Computed values

DFT-r2SCAN gives BaNaO5V2 (P4/mmm) a volume of 12.2 Å³/atom. r2SCAN+rVV10 gives SiSe (Pnma) a net magnetic moment of 0.00 μB/atom. r2SCAN+rVV10 predicts that ReSeS (rhenium selenide sulfide) (P-1) has a calculated band gap of 1.31 eV. In experiments on ReSeS (alloy, P-1), the optical gap is 1.39 eV (exciton peak in optical absorption). r2SCAN+D4 gives TeO2 (P21/m) a net magnetic moment of 0.00 μB/atom. DFT-r2SCAN predicts that FeNi3Si2 (Pmc21) has a density of 7.37 g/cm³, an energy above competing phases of 37 meV/atom, a cohesive energy of 5.08 eV/atom and a states at Fermi level of 0.50 per eV per atom. DFT-r2SCAN predicts that Al2Ba3N4 (Pnma) has a net magnetic moment of 0.00 μB/atom. r2SCAN+rVV10 predicts that S (P3121) (no spin) has a density of 2.15 g/cm³ and a cohesive energy of 3.03 eV/atom. Measurements on S (Fddd) find a cohesive energy of 2.86 eV per atom (0 K). Measurements on S (octahedral (orthorhombic), Fddd) find a density of 2.07 g/cm³ (273 K). r2SCAN+U predicts that CuLuO3 (Pnma) has a bulk modulus of 152 GPa. DFT-r2SCAN predicts that a (201)-oriented surface of Ge5Tb2Zn3 (Pm) has a surface energy of 0.67 J/m2. r2SCAN+rVV10 gives PbZn(OH)6 (R-3) a formation energy of -1.16 eV/atom. derived from r2SCAN and from AFQMC on cohesion (with the RPA's size correction) predicts that BeCN2 (P63cm) has a cohesive energy per volume by AFQMC of 0.712 eV/Å³. DFT-r2SCAN gives a (11-21)-oriented surface of MnRuSi (P-62m) a surface energy of 1.96 J/m2. DFT-r2SCAN gives Sn2Sr (P-3m1) a net magnetic moment of 0.00 μB/atom. DFT-r2SCAN gives Sr4TiV3O12 (Im-3m) a shear modulus of 121 GPa and a Young's modulus of 302 GPa. DFT-HSE06 gives CsSrI3 (cesium strontium iodide) (Pnma) a calculated band gap of 4.77 eV. DFT-r2SCAN predicts that Ca3MoO5 (C2/c) has a largest atomic moment of 0.99 μB, a magnetisation of 0.00 T and a lead of parallel spins over the best other order of -54 meV per magnetic atom.